Simulation summary

We ran PBEsol+SOC on a 2D form of VHf$_{2}$S$_{4}$Te$_{2}$ in C2/m (layer number N = 1) and found that its computed bandgap is 0.0 eV.

When the (001) surface of YIrGa in Pnma (11.5 Å film) is calculated with DFT-LDA, the computed bandgap is 0.0 eV.

When Sr2Y2Au2Se3S3 in Pm is calculated with M08-SO, the computed bandgap is 3.6 eV.

We ran DFT-LDA on the (001) surface of SrP2 in P21/c (8.9 Å film) (remark: doubtful: the cells may differ in a second way, such as a distortion that only some of them made, so their differences needn't come from the stated change) and found that its computed bandgap is 0.4 eV. As measured, bulk SrP2 (P21/c) has a band gap of 1.3 eV (UV-vis spectroscopy).

We ran HSE on the (010) face of Sc$_{6}$SiSe$_{5}$ in C2/m (5.7 Å slab) and found that its computed bandgap is 0.0 eV.

When the (110) face of rutile MoO$_{2}$ (6.9 Å slab) is calculated with GGA-PBEsol, the computed bandgap is 0.0 eV.

We ran GGA-PBEsol on a (001) film of CaInF6 (about 13 Å thick, with Br for the outermost F) and found that its computed bandgap is 0.0 eV.

When VRh2 in Pnma is calculated with r²SCAN, the computed bandgap is 0.0 eV.

We ran HSEsol on Ti$_{2}$TaC$_{3}$ in P-3m1 and found that its computed bandgap is 0.0 eV.

We ran HISS on a (11-20) film of IrCo2Ni (about 8 Å thick, with Pt for the outermost Co) and found that its computed bandgap is 0.0 eV.

When the (11-20) face of CuAuPt$_{2}$ in P6$_{3}$/mmc (5.5 Å slab) is calculated with HSE, the computed bandgap is 0.0 eV.

When the (100) face of Nb$_{2}$Ti$_{4}$CN$_{5}$ in C2/m (9.1 Å slab) is calculated with r²SCAN, the computed bandgap is 0.0 eV.

When W$_{3}$Ta$_{2}$S$_{8}$Se$_{2}$ in Cm is calculated with DFT-LDA, the computed bandgap is 0.0 eV.

When SmPt2Ge2 in #129 is calculated with PBEsol+SOC, the computed bandgap is 0.0 eV.

We ran GGA-PBEsol on the (100) face of orthorhombic perovskite VCaO$_{3}$ (10.6 Å slab) and found that its computed bandgap is 0.0 eV.

When VHf$_{2}$C$_{3}$ in P-3m1 is calculated with DFT-LDA, the computed bandgap is 0.0 eV.